r2SCAN meta-GGA run on Mn3Cu2Zn3 (Immm) finished: lattice constant a = 3.726 Å, lattice constant b = 3.907 Å, lattice constant c = 14.95 Å, density = 7.446 g/cm³, mean distance to the nearest neighbour = 2.588 Å
HSE06 hybrid DFT run on triclinic HfO2TiZr2 (P1) finished: density of states within about 0.4 eV of the Fermi level = 0.247 states/eV per atom
DFT (PBEsol) run on V3Mn2ReCo3Pt3 (P-1), -0.75% biaxial strain in the (100) plane (remark: doubtful) finished: longest distance from Co to its first shell of neighbours = 2.636 Å, strain normal to the (100) plane = 0.471 %
SevenNet-l3i5 (machine-learned potential) run on tetragonal Bi2MnSr (I-4m2), pressure: 6 GPa finished: volume = 26 Å³ per atom [experiment: Bi2MnSr (I4/mmm) at ambient pressure: volume 30.32 Å³/atom (diffraction)]
SevenNet-l3i5 (machine-learned potential) run on cubic Au4NiY (F-43m) finished: volume = 20 Å³ per atom
PET-OMat-S (machine-learned potential) run on rhombohedral Co3CuTa2 (R-3m) finished: bulk modulus = 210 GPa
PET-OMat-S (machine-learned potential) run on trigonal Ge2Ni2Si2Ti5 (P3m1) finished: formation energy = -0.4 eV per atom
PBEsol+DMFT run on trigonal S2Se4Sn2Ti (P3m1) finished: calculated band gap = 0.0 eV